DFT results

| Formula | Space group | Case | expt. | Theory | Remark | Result |
|---|---|---|---|---|---|---|
| WSeTe | P-3m1, No. 164 | - | - | rev-vdW-DF2 | - | formation energy per atom -0.27 eV/atom |
| hcp Ir | - | - | - | MACE-MPA-0 (machine-learned potential) | without LO-TO splitting | highest Γ-point phonon frequency 178 1/cm |
| HfO2 | Pbcn | - | HfO2 (phase not stated): static permittivity = 21 (approximate value) | r2SCAN | - | static dielectric constant ε_0 21.6 |
| L12 Cu3Pd | - | - | - | PBE | - | bulk modulus B 147 GPa |
| FeB-type HfSi | - | - | - | PBEsol | - | density of states within about 0.2 eV of the Fermi energy 0.216 states/eV per atom |
| MoNbN2 | Pmm2, No. 25 | - | - | PBEsol | - | crystal density 8.809 g/cm^3; mean nearest-neighbor separation 2.185 Å; unit cell dimension a 2.832 Å; lattice parameter b 2.886 Å; c-axis lattice parameter 5.001 Å; average distance from the Nb site to its 6 nearest neighbors 2.190 Å |
| V2N | P-3m1, No. 164 | - | - | PBE | - | density of states within about 0.2 eV of the Fermi energy 0.579 states/eV per atom; mean carrier speed at the Fermi energy 3.906 10⁵ m/s |
| In2PAs | P-4m2, No. 115 | ε = +4.5% along [001], all other strain components zero | - | LDA | - | lowest zone-center optical phonon frequency (negative if imaginary) 60.73 1/cm |
| Ga7InSe8 | P3m1, No. 156 | - | - | LDA | - | computed bandgap 0.48 eV |
| thortveitite-type Y2Si2O7 | - | +3% equibiaxial strain in (001) | - | PBE | - | orientationally averaged effective hole mass (harmonic average) 2.071 m₀ |
| ZnMn2CdTe4 | Cm, No. 8 | -2% equibiaxial strain in (001) | - | MACE-MPA-0 (machine-learned potential) | - | average volume per atom 32.5 Å³/atom |
| SnGeO4 | Cmmm | -3% biaxial strain in the (010) plane | - | CHGNet 0.3.0 (machine-learned potential) | without LO-TO splitting | highest Γ-point phonon frequency 756 1/cm |
| HgCd5Se2Te4 | P3m1, No. 156 | - | - | Stillinger-Weber (force field) | - | lowest zone-center optical phonon frequency (negative if imaginary) 25.09 1/cm |
| ZrW3Si8 | Cm | - | - | SevenNet-l3i5 (machine-learned potential) | doubtful: it relaxed to a cell whose proportions differ from the given one's by over 8%; without LO-TO splitting | highest Γ-point phonon frequency 451 1/cm |
| CuNd2O4 | I4/mmm, No. 139 | - | ordered moment = 1.3 μB (for Nd, roughly, at 0.4 K, by neutron scattering, on a single crystal) | HSE06 | - | highest spin moment of any atom 2.800 Bohr magnetons |
| PdNi | R-3m | -1% biaxial strain in the (0001) plane | - | PBEsol | - | average volume per atom 12.6 Å³/atom |
| HfAl2CaO6 | Pmma, No. 51 | Pmma ordering, 33% unlike pairs | - | PBEsol | - | formation energy per atom -3.19 eV/atom |
| GeSiO4 | Pc, No. 7 | under uniaxial strain of +0.5% in the [010] direction | - | CHGNet 0.3.0+D3(BJ) (machine-learned potential) | - | average volume per atom 14.4 Å³/atom |
| VTiHfN3 | P3m1, No. 156 | - | - | PET-OMat-S (machine-learned potential) | - | average volume per atom 10.1 Å³/atom |
| Mn2YO4 | R-3m, No. 166 | - | - | PBE | - | total magnetic moment per atom 1.29 μ_B/atom |
| PbTiSr2O6 | Fm-3m, No. 225 | - | - | SevenNet-0 (machine-learned potential) | - | bulk modulus B 127 GPa |
| CuAu2 | P6_3/mmc, No. 194 | - | - | PBEsol | - | average volume per atom 15.3 Å³/atom |
| Sc2LuLaO6 | P-3m1, No. 164 | - | - | SevenNet-0 (machine-learned potential) | - | VRH shear modulus G 59.07 GPa; VRH-averaged elastic modulus E 156.7 GPa; stiffness matrix element C11 227.0 GPa; stiffness matrix element C12 124.3 GPa; stiffness matrix element C13 112.1 GPa; stiffness matrix element C33 208.3 GPa |
| V6Mg4O13 | C2, No. 5 | - | - | PBE+U | - | unit cell dimension a 16.20 Å; lattice parameter b 5.118 Å; c-axis lattice parameter 6.011 Å; lattice parameter β (conventional cell) 91.00 deg |